DFT results

Q: What does PET-OMat-S (machine-learned potential) give for Cu2ZnGeS4 [Aem2]?
A: The volume per atom is 19.1 Å3/atom.

Task: estimate the MACE-MPA-0 (machine-learned potential) result for Ni2Pd2Au3In2 [P1, No. 1] (Cm-type ordering).
Answer: volume per atom 16.3 Å3/atom

Q: What does r2SCAN give for TiW2Al5 [P4/mmm, No. 123] (uniaxially strained by +1% along [110])?
A: The volume per atom is 15.2 Å3/atom.

Q: What does HSE06 give for Ni2AgAl5 [Imm2, No. 44]?
A: The volume per atom is 14.1 Å3/atom.

Q: What does HSE06+D3 give for HfSe3 [Cmcm, No. 63] ((010) biaxial strain, ε = +1%)?
A: The volume per atom is 24.4 Å3/atom.

Task: estimate the r2SCAN result for Pt3ZnPbSb [Cm, No. 8].
Answer: volume per atom 19.7 Å3/atom

Q: What does GAM give for Cu4ZnHgGe2S2Se6 [Cm, No. 8]?
A: The volume per atom is 23.8 Å3/atom.

Q: What does PBEsol give for RhPdO2 [R-3m, No. 166] (uniaxially strained by -0.8% along [0001])?
A: The volume per atom is 11.8 Å3/atom.

Q: What does PBEsol give for Sb5Ga2P6As [R3m]?
A: The volume per atom is 27.8 Å3/atom.

Q: What does PBEsol give for WSnO4 [Pnna, No. 52]?
A: The volume per atom is 13.6 Å3/atom.
Experimentally, WSnO4 (Pnna) has a volume of 13.65 Å³/atom (diffraction).

Q: What does PBEsol give for W2Nb [Cmcm, No. 63]?
A: The volume per atom is 16.2 Å3/atom.

Task: estimate the PBEsol result for Pb2ScBiO6 [R-3].
Answer: volume per atom 14.0 Å3/atom